When GeSi13 (space group R3m) (-3% uniaxial deformation along [1-100]) is calculated with TPSS, the calculated electronic band gap is 0.2 eV.
We ran DFT-PBEsol on Fe2P-type barium diiodide and found that its calculated electronic band gap is 2.8 eV.
We ran DFT (r2SCAN) on Mg5Zn2O7 (space group C2/m) (+4.5% uniaxial strain along [010], other dimensions held) and found that its calculated electronic band gap is 3.6 eV.
We ran hybrid DFT (HSE06) on LaLuSc2O6 (space group P-3m1) and found that its calculated electronic band gap is 4.8 eV.
When GaB5P6 (space group Cm) (-0.75% biaxial strain in the (001) plane) is calculated with GFN1-xTB (tight binding), the calculated electronic band gap is 0.7 eV.
We ran PBEsol+D3(BJ) on B3PAs2 (space group Imm2) and found that its calculated electronic band gap is 1.0 eV.
We ran hybrid DFT (HSE06) on Pb2TiSnO6 (space group Pmm2) and found that its calculated electronic band gap is 3.5 eV.
We ran PBE+D3(BJ) on HfTaSnS6 (space group P3m1) (pressurized to 3 GPa) and found that its calculated electronic band gap is 0.0 eV.
When InGa2P2As (space group P3m1) (pressurized to 6 GPa) is calculated with hybrid DFT (HSE06), the calculated electronic band gap is 1.4 eV.
We ran WC on Zr2HfSe6 (space group I4/mmm) (pressurized to 6 GPa) and found that its calculated electronic band gap is 0.0 eV.
When CuInSnO4 (space group Pmc2_1) (pressurized to 10 GPa) is calculated with DFT (r2SCAN), the calculated electronic band gap is 0.0 eV.
We ran AM05 on Pd2Ni2GeSi3 (space group Pm) ((001) biaxial strain, ε = +2%) and found that its calculated electronic band gap is 0.0 eV.
We ran GW (G₀W₀@PBE) on dicalcium nitride hydride (space group P-3m1) and found that its calculated electronic band gap is 2.6 eV.
Experimentally, Sc2O3 (Ia-3) has a band gap of 5.7 eV. We ran hybrid DFT (HSE06) on scandium sesquioxide (space group R3m) and found that its calculated electronic band gap is 4.6 eV.
We ran LAK on VNbC2 (space group P-6m2) and found that its calculated electronic band gap is 0.0 eV.
We ran HSE06@PBE on In2AlGaN4 (space group Pm) and found that its calculated electronic band gap is 1.6 eV.
We ran GW (G₀W₀@PBE) on Sc3Y2GaN6 (space group R3) and found that its calculated electronic band gap is 2.4 eV.
When HfZr3O8 (space group Pmm2) (+3% biaxial strain in the (010) plane, other dimensions held) is calculated with HSE06@PBE, the calculated electronic band gap is 6.1 eV.
When Ge5Si9 (space group C2) is calculated with DFT-PBE, the calculated electronic band gap is 0.6 eV.
We ran HSE06@PBE on KNaH2S2 (space group Pm) and found that its calculated electronic band gap is 3.9 eV.
Experiment gives Mg0.25Zn0.75O (alloy, wurtzite, P63mc) a band gap of 3.8 eV (film, 300 K, optical absorption). We ran PW91 on MgZn3O4 (space group P3m1) and found that its calculated electronic band gap is 1.2 eV.
We ran hybrid DFT (HSE06) on YGdV2O6 (space group P4/mmm) (on the lattice of LaGdV2O6) and found that its calculated electronic band gap is 0.0 eV.
In the lab, CsCl (Pm-3m) shows a band gap of 8.3 eV. We ran DFT-PBEsol on B2 caesium chloride and found that its calculated electronic band gap is 5.2 eV.
When BaPI (space group Cc) ((100) biaxial strain, ε = +1.2%) is calculated with DFT-PBEsol, the calculated electronic band gap is 0.2 eV.